Computed values

When orthorhombic BiVO₄ is calculated with HSE06 hybrid DFT, the atomic volume is 13 Å³ per atom. Measurements on BiVO4 (Pbcn) find a volume of 13.44 Å³/atom (diffraction).
When a neutral Cu-site vacancy (V_Cu) (next to 11 Cu and 1 Sb) in Cu₈Sb (I4/mmm, no. 139) (in the copper-rich limit, using a cell of 27 atoms) is calculated with r2SCAN+SOC (remark: doubtful: it includes the strain energy of another functional's geometry), the formation enthalpy is 0.9 eV.
We ran SevenNet-0 (machine-learned potential) on the (110) surface of MnIrCoAl (F-43m) (10.3 Å film) and found that its γ_surf is 2.0 J/m^2.
We ran optB88-vdW on a neutral Sn vacancy in PdSn2 (Fm-3m) (24-atom cell, Pd-rich) (remark: doubtful: it includes the strain energy of another functional's geometry) and found that its formation enthalpy is 0.2 eV.
When Ga₅AlN₆ (Pm, no. 6) is calculated with WC, the calculated largest eigenvalue gap in the neighborhood of the Fermi level is 2.123 eV and the calculated energy gap between occupied and unoccupied states is 2.123 eV.
We ran DFT (PBEsol) on a neutral Al-site vacancy (V_Al) (site 2 of 5) in GaAl₅P₂As₄ (P3m1, no. 156) (simulation box of 48 atoms) (remark: doubtful: the moment doesn't fit the electron count, so bands are partly filled on this k-mesh) and found that its cell spin magnetic moment is 0.862 Bohr magnetons and its max. atomic spin moment m_s is 0.198 Bohr magnetons.
We ran PET-OMat-S (machine-learned potential) on MoPtPdNi (P4mm, no. 99) and found that its atomic volume is 14 Å³ per atom.
We ran DFT (PBEsol) on Pb₅SnS₄Se₂ (P-3m1, no. 164) and found that its elastic constant C44 is 50.42 GPa, its polycrystalline Poisson's ratio ν (Hill average) is 0.269, its longitudinal acoustic velocity (polycrystalline average) is 3.607 km/s, its polycrystalline transverse sound velocity is 2.027 km/s and its Debye characteristic temperature from elastic data is 226.4 K.
When Co incorporated on the vanadium sublattice (Co_V) in VIn₂AlO₆ (R3, no. 146) (1 of 4 replaced) is calculated with r2SCAN+rVV10, the cell spin magnetic moment is 8 Bohr magnetons and the max. atomic spin moment m_s is 2.603 Bohr magnetons.
When YScPt2Ag2 (Pm) is calculated with DFT (PBEsol), the atomic volume is 19 Å³ per atom.
When an atomically thin sheet of CuP₂BiSe₆ (R-3, no. 148) (thickness of 2 layers) is calculated with r2SCAN+D3(BJ), the cleavage energy is 0.3 J/m^2.
When a neutral Ga antisite on the Mo site (Ga_Mo) in Mo₆PtGa (Pm-3, no. 200) (simulation box of 32 atoms) is calculated with r2SCAN-L, the electronic DOS in a window of about ±0.4 eV centered on the Fermi energy is 0.724 states/eV per atom.